Calculated properties

Crystal; Symmetry; System; Method; Result; lab value
Al2O4Zn; #227; on the lattice of ZnGa2O4; PBE; "Poisson's ratio from the Hill-averaged bulk and shear moduli 0.206; longitudinal wave speed cL in a polycrystal 7.625 km s⁻¹; S-wave velocity of the polycrystalline material 4.638 km s⁻¹; Debye temperature derived from elastic moduli 689.5 K"; -
B2 GaRu; -; -; PBE; "density of states N(E) averaged over approximately EF ± 0.2 eV 0.944 states/eV per atom; avg. Fermi velocity vF 4.610 10⁵ m/s; Drude plasma energy ħω_p averaged over directions 7.315 eV; bulk resistivity × MFP, directional mean 5.816 10⁻¹⁶ Ω m²"; -
AlGa5N6; #8; -; HSE06@PBE; theoretical bandgap energy 3.56 eV; -
rhombohedral Sb; #166; -; PBEsol; V/N 29.8 Å³ per atom; volume = 30.21 Å³/atom (299 K, diffraction)
zinc-blende CSi; -; +3% biaxial strain in the (001) plane; B3LYP; theoretical bandgap energy 2.57 eV; unstrained CSi (3C, F-43m): band gap = 2.2 eV (298 K)
Bh CoPt; #187; at 8 GPa; vdW-DF-C09; magnetization M 1.09 Bohr magnetons per atom; CoPt (L1_0, P4/mmm) at ambient pressure: saturation moment per atom = 0.95 μB (sample only partially ordered, neutron diffraction)
Mg3O4Zn; #166; -; rigid-ion Morse (force field); energy relative to the Cmmm phase -0.45 meV atom⁻¹; -
O4Ru; #15; -1.6% uniaxial strain along [001]; r2SCAN+D3(BJ); V/N 14.4 Å³ per atom; -